hybrid DFT (HSE06) predicts that TaNa$_2$SBr$_5$ [I4mm] has a computed smallest direct gap of 2.610 eV.
DFT (PBEsol) predicts that La$_2$BaO$_2$ [I4/mmm] has an energy of formation of -2.23 eV/atom.
HISS gives InNb$_4$SiC$_2$ [P$\bar{6}$m2] (in the Nb$_4$InGaC$_2$ lattice) a computed band gap of 0.00 eV.
hybrid DFT (HSE06) predicts that ordered BaZn$_{1.5}$Cd$_{0.5}$O$_3$ [C2] has a volume of 14.0 Å³/atom.
DFT (r2SCAN) predicts that SrNbNiAs2 (strontium niobium nickel arsenide) [I-4m2] has a volume of 20.8 Å³/atom.
DFT (r2SCAN) predicts that HfS$_2$BrCl [P1] has a computed band gap of 1.96 eV.
DFT (r2SCAN) gives CoPdO$_2$ delafossite (+1.2% shear deformation between [11$\bar{2}$0] and [1$\bar{1}$00]) a density of states within about 0.2 eV of the Fermi level of 0.127 states/eV per atom, a Drude plasma energy (mean over directions) of 3.767 eV, a resistivity times mean free path, ρλ (mean over directions) of 23.25 10⁻¹⁶ Ω m², an energy relative to the unstrained cell of 0.430 meV/atom and a shear stress of 1.185 GPa. Experimentally, unstrained CoPdO2 (R-3m) has a plasma energy of 4.13 eV (in the basal plane, Drude-Lorentz fit to infrared conductivity).
hybrid DFT (HSE06) gives AlPd$_2$ScSr [I$\bar{4}$m2] a density of states within about 0.2 eV of the Fermi level of 0.525 states/eV per atom.
PET-OMAD-S (machine-learned potential) predicts that PdV$_8$ [I4/mmm] (under 3 GPa pressure) has a volume of 12.9 Å³/atom.
DFT (PBEsol) gives CsRbNa2Cd2O4 [Cm] a mean electron mass of 0.28 m_e.
DFT (PBEsol) predicts that Ga$_2$AlPAs$_2$ [I$\bar{4}$m2] (+3% strain applied along the [100] axis) (remark: without LO-TO splitting) has a top optical phonon of 377 cm-1.
PET-OMAD-S (machine-learned potential) gives Mg4PdAl [I422] (remark: without LO-TO splitting) a top optical phonon of 330 cm-1.